Computed values

## GaAlN2 [R3m], at 2 GPa
r2SCAN meta-GGA results
lattice constant a: 3.127 Å
lattice constant c: 15.32 Å
density: 4.787 g/cm³
mean distance to the nearest neighbour: 1.896 Å
shortest distance from Al to its first shell of neighbours: 1.877 Å
longest distance from Al to its first shell of neighbours: 1.900 Å

## tetragonal Zn2Cu2Ca [I4/mmm, No. 139]
r2SCAN meta-GGA results
lattice constant a: 4.045 Å
lattice constant c: 10.53 Å
density: 5.742 g/cm³
mean distance to the nearest neighbour: 2.568 Å

## monoclinic CuBa2 [C2/m, No. 12]
r2SCAN meta-GGA results
lattice constant a: 5.659 Å
lattice constant b: 5.667 Å
lattice constant c: 8.071 Å
density: 4.632 g/cm³
mean distance to the nearest neighbour: 3.377 Å
mean distance from Cu to its 8 nearest neighbours: 3.380 Å

## orthorhombic MgRb2CsBr5 [Immm, No. 71]
r2SCAN meta-GGA results
lattice constant a: 5.282 Å
lattice constant b: 7.940 Å
lattice constant c: 16.02 Å
density: 3.596 g/cm³
mean distance to the nearest neighbour: 2.969 Å
shortest distance from Cs to its first shell of neighbours: 3.877 Å

## ZrMoS4 [Pm], -1.5% biaxial strain in the (001) plane
r²SCAN+D3(BJ) results
lattice constant a: 5.819 Å
lattice constant b: 3.288 Å
lattice constant c: 6.353 Å
density: 4.514 g/cm³
mean distance to the nearest neighbour: 2.439 Å
shortest distance from Mo to its first shell of neighbours: 2.413 Å

## 3R-GaCuO2
HSE06 hybrid DFT results
lattice constant a: 2.980 Å
lattice constant c: 17.14 Å
density: 6.247 g/cm³
mean distance to the nearest neighbour: 1.888 Å
shortest distance from Ga to its first shell of neighbours: 1.991 Å
longest distance from Ga to its first shell of neighbours: 1.991 Å
expt.: a = 2.977, c = 17.171 Å (delafossite), density 6.034 g/cm³ (X-ray)

## thortveitite-type Lu2Si2O7, P = 16 GPa
r2SCAN meta-GGA results
lattice constant a: 6.666 Å
lattice constant b: 8.307 Å
lattice constant c: 4.597 Å
density: 6.870 g/cm³
mean distance to the nearest neighbour: 1.697 Å
shortest distance from O to its first shell of neighbours: 1.589 Å
expt.: Lu2Si2O7 (C2/m): a = 6.762, b = 8.835, c = 4.711 Å (293 K, X-ray diffraction, on the paper's own axes); Lu2Si2O7 (thortveitite type, monoclinic, C2/m) at ambient pressure: density 6.23 g/cm³

## CoRh2Pt [I-4m2]
r2SCAN meta-GGA results
lattice constant a: 3.819 Å
lattice constant c: 7.479 Å
density: 14.00 g/cm³
mean distance to the nearest neighbour: 2.673 Å

## orthorhombic Cu5Pd3 [Cmmm, No. 65]
r2SCAN meta-GGA results
lattice constant a: 6.985 Å
lattice constant b: 7.667 Å
lattice constant c: 3.840 Å
density: 10.29 g/cm³
mean distance to the nearest neighbour: 2.569 Å
shortest distance from Pd to its first shell of neighbours: 2.546 Å

## HgHI [P1]
rVV10 results
lattice constant a: 4.377 Å
lattice constant b: 4.382 Å
lattice constant c: 10.84 Å
density: 6.055 g/cm³
mean distance to the nearest neighbour: 2.154 Å

## Pd2Co3 [I4/mmm]
DFT (PBEsol) results
lattice constant a: 2.620 Å
lattice constant c: 17.77 Å
density: 10.61 g/cm³
mean distance to the nearest neighbour: 2.498 Å
mean distance from Pd to its 12 nearest neighbours: 2.672 Å

## VMnAl2 [F-43m]
HSE06 hybrid DFT results
lattice constant a: 5.845 Å
density: 5.316 g/cm³
mean distance to the nearest neighbour: 2.531 Å
shortest distance from V to its first shell of neighbours: 2.531 Å
longest distance from V to its first shell of neighbours: 2.531 Å

## tetragonal Ga4Co3Mn [P4/mmm, No. 123], [001] axis strained uniaxially by +1%
r2SCAN meta-GGA results
lattice constant a: 2.866 Å
lattice constant c: 11.81 Å
density: 8.742 g/cm³
mean distance to the nearest neighbour: 2.484 Å
shortest distance from Ga to its first shell of neighbours: 2.458 Å
longest distance from Ga to its first shell of neighbours: 2.866 Å

## TaP [I41md], +0.8% biaxial strain in the (001) plane
r2SCAN meta-GGA results
lattice constant a: 3.349 Å
lattice constant c: 11.32 Å
density: 11.09 g/cm³
mean distance to the nearest neighbour: 2.528 Å
shortest distance from P to its first shell of neighbours: 2.528 Å
longest distance from P to its first shell of neighbours: 2.547 Å
expt.: unstrained TaP (body-centred tetragonal, non-centrosymmetric, I41md): a = 3.32, c = 11.34 Å (single crystal, 300 K, x-ray diffraction); unstrained TaP (tetragonal, I41md): density 11.15 g/cm³ (theoretical density)

## monoclinic Lu3YO8 [Cm, No. 8]
HSE06 hybrid DFT results
lattice constant a: 13.33 Å
lattice constant b: 3.614 Å
lattice constant c: 6.776 Å
density: 8.306 g/cm³
mean distance to the nearest neighbour: 1.959 Å
β of the conventional cell: 114.6 °

## orthorhombic MgCaS2 [Cmcm, No. 63]
HSE06 hybrid DFT results
lattice constant a: 4.073 Å
lattice constant b: 15.85 Å
lattice constant c: 5.523 Å
density: 2.394 g/cm³
mean distance to the nearest neighbour: 2.522 Å

## rhombohedral graphite (C), P = 3 GPa
r²SCAN+rVV10 results
lattice constant a: 2.452 Å
lattice constant c: 9.464 Å
density: 2.429 g/cm³
mean distance to the nearest neighbour: 1.415 Å
shortest distance from C to its first shell of neighbours: 1.415 Å
longest distance from C to its first shell of neighbours: 1.415 Å
expt.: C (phase not stated) at ambient pressure: density 3.51 g/cm³; C (β-graphite (rhombohedral, 3R), R-3m) at ambient pressure: a = 2.456, c = 10.044 Å

## monoclinic CdAg2GeSe2Te2 [C2, No. 5], [010] axis strained uniaxially by -0.5%
r2SCAN meta-GGA results
lattice constant a: 13.80 Å
lattice constant b: 6.102 Å
lattice constant c: 6.120 Å
density: 5.798 g/cm³
mean distance to the nearest neighbour: 2.549 Å
shortest distance from Te to its first shell of neighbours: 2.615 Å

## rhombohedral Al3CoTi2 [R-3m, No. 166], P = 4 GPa
r2SCAN meta-GGA results
lattice constant a: 5.020 Å
lattice constant c: 11.72 Å
density: 4.588 g/cm³
mean distance to the nearest neighbour: 2.561 Å
shortest distance from Co to its first shell of neighbours: 2.432 Å
longest distance from Co to its first shell of neighbours: 2.432 Å

## tetragonal ZnNiTi4 [P4/mmm, No. 123]
r2SCAN meta-GGA results
lattice constant a: 2.978 Å
lattice constant c: 10.33 Å
density: 5.723 g/cm³
mean distance to the nearest neighbour: 2.682 Å
mean distance from Ti to its 12 nearest neighbours: 2.820 Å

## rhombohedral Ga5P2As2Sb [R3m, No. 160], P = 1.5 GPa
r2SCAN meta-GGA results
lattice constant a: 3.984 Å
lattice constant c: 48.92 Å
density: 5.053 g/cm³
mean distance to the nearest neighbour: 2.404 Å
shortest distance from Ga to its first shell of neighbours: 2.335 Å
longest distance from Ga to its first shell of neighbours: 2.622 Å

## orthorhombic FeAs2O [Pmc2_1, No. 26], [100] axis strained uniaxially by -3.6%
r²SCAN+D3(BJ) results
lattice constant a: 3.374 Å
lattice constant b: 7.466 Å
lattice constant c: 5.958 Å
density: 4.906 g/cm³
mean distance to the nearest neighbour: 2.014 Å
shortest distance from O to its first shell of neighbours: 1.869 Å

## tetragonal Ge5Si [I-4m2, No. 119]
HSE06 hybrid DFT results
lattice constant a: 3.980 Å
lattice constant c: 16.88 Å
density: 4.859 g/cm³
mean distance to the nearest neighbour: 2.430 Å
shortest distance from Ge to its first shell of neighbours: 2.413 Å
longest distance from Ge to its first shell of neighbours: 2.451 Å

## TiSi2C3 [P3m1], at 5 GPa
r2SCAN meta-GGA results
lattice constant a: 3.128 Å
lattice constant c: 15.55 Å
density: 3.532 g/cm³
mean distance to the nearest neighbour: 1.902 Å
shortest distance from Si to its first shell of neighbours: 1.845 Å
longest distance from Si to its first shell of neighbours: 1.905 Å